Computed values

Calculations on Ni₂AgIO₆ (R3) (+2% biaxial strain in the (0001) plane, other dimensions held) with hybrid DFT (HSE06) (remark: not the ground state) yield a theoretical Eg of 2.1 eV.
With PET-OMat-S (machine-learned potential), we obtain for WRh2Al (P4/mmm) (-2% biaxial strain in the (100) plane) a strain energy per atom of 17.77 meV per atom and a half-trace of the in-plane stress tensor (compression negative) of -10.38 GPa.
With N12-SX, we obtain for tetrataenite (NiFe) (+2.4% uniaxial strain along [001]) a magnetization M of 1.7 μ_B/atom. As measured, unstrained Fe0.5Ni0.5 (alloy, Fm-3m) has a saturation moment per atom of 1.56 μB (single crystal, 300 K, disordered, volume magnetization).
With HISS, we obtain for ZrPd5Ga (P4/mmm) (+2% uniaxial strain along [001]) a volume of 16 Å3/atom.
Calculations on InAl3P4 (Amm2) (+2% biaxial strain in the (100) plane, other dimensions held) with DFT (PBEsol) yield a theoretical Eg of 1.2 eV.
Calculations on Ga₂S₂Te (I4₁md) (-3% biaxial strain in the (110) plane) with hybrid DFT (HSE06) yield a theoretical Eg of 3.0 eV.
Calculations on Pd₂Ni₅Mn (I4/mmm) (on the lattice of MnNi5Cu2) with BEEF-vdW yield a density of states within about 0.2 eV of the Fermi energy of 1.219 states/eV per atom, a degree of spin polarisation around EF of -3.06 % and a largest local magnetic moment (spin contribution) of 2.905 Bohr magnetons.
Calculations on Pb₃SnO₆ (R3) with r2SCAN+rVV10 (remark: doubtful: two programs disagree under rev-vdW-DF2) yield a lattice parameter c of 18.36 Å.
With N12, we obtain for NiTiGe (P6̄2m) a volume of 13 Å3/atom.
With DFT-LDA, we obtain for Sr3BiO6 (R-3) a formation energy per atom of -2.3 eV/atom.
With r2SCAN+D3(BJ), we obtain for Sn₄VTe₁₀ (P3̄m1) (-1% uniaxial strain along [11-20]) (remark: doubtful: it relaxed to a cell whose proportions differ from the given one's by over 8%) a magnetization M of 0.1 μ_B/atom.
With PBEsol+SOC, we obtain for Zr₂NaCl₆ (P3̄1m) (on the lattice of NaTi2Cl6) a density of states within about 0.2 eV of the Fermi energy of 1.000 states/eV per atom.
With DFT (PBEsol), we obtain for ZnSiO3 (Ibam) (remark: doubtful: a label or description may not fit the structure that was computed) an average electronic part of the relative permittivity of 2.723.
Calculations on In₂CaO₄ (I4/mmm) with hybrid DFT (HSE06) yield a theoretical direct gap Eg,dir of 2.228 eV. Experiment gives In2CaO4 (orthorhombic, Pnma) a band gap of 3.88 eV (powder, diffuse reflectance).
Calculations on Hf4MgN2Te (P-6m2) with DFT (r2SCAN) yield a density of states within about 0.2 eV of the Fermi energy of 0.432 states/eV per atom.
With DFT-LDA, we obtain for HgBeSi₂N₄ (C222) a theoretical Eg of 0.0 eV.